Simulation summary

Formula & Space group & System & experimental value & Functional & Remark & Result \\
\hline
FeRh2Sb & I4/mmm & - & - & revPBE & - & density of states N(E) averaged over approximately EF ± 0.2 eV 0.670 states/eV per atom; average Fermi velocity 3.422 10⁵ m/s; degree of spin polarisation around EF -45.98 %; largest local magnetic moment (spin contribution) 2.872 μ_B \\
pyrite-type IrO2 (001) & - & 7.3 Å thin film & - & revPBE & - & density of states N(E) averaged over approximately EF ± 0.2 eV 0.717 states/eV per atom \\
NaBiS2 & R-3m & - & NaBiS2 (alloy, Fm-3m): band gap 1.4 eV (nanostructure, optical absorption) & DFT-PBE & - & calculated bandgap 1.50 eV \\
ScAlN2 (110) & P4/mmm & 6.4 Å thin film & - & SCAN & doubtful: it includes the strain energy of another functional's geometry & surface energy per unit area 1.15 J m-2 \\
AgAlSSe & Cc & (010) surface, 12.5 Å film & - & PBE0@PBE & - & conduction band minimum below the vacuum level 3.54 eV \\
RhCo4 & Immm & - & - & DFT-PBE & doubtful: it includes the strain energy of another functional's geometry & formation energy per atom 0.07 eV/atom \\
Si2CGe & Pmn21 & - & - & DFT (LDA) & - & density of states N(E) averaged over approximately EF ± 0.4 eV 0.130 states/eV per atom \\
wurtzite InP & P63mc & Ge replacing In, 1 out of 18 & - & PBE+D3(BJ) & doubtful & net spin magnetic moment per cell 0.000 μ_B; largest local magnetic moment (spin contribution) 0.000 μ_B \\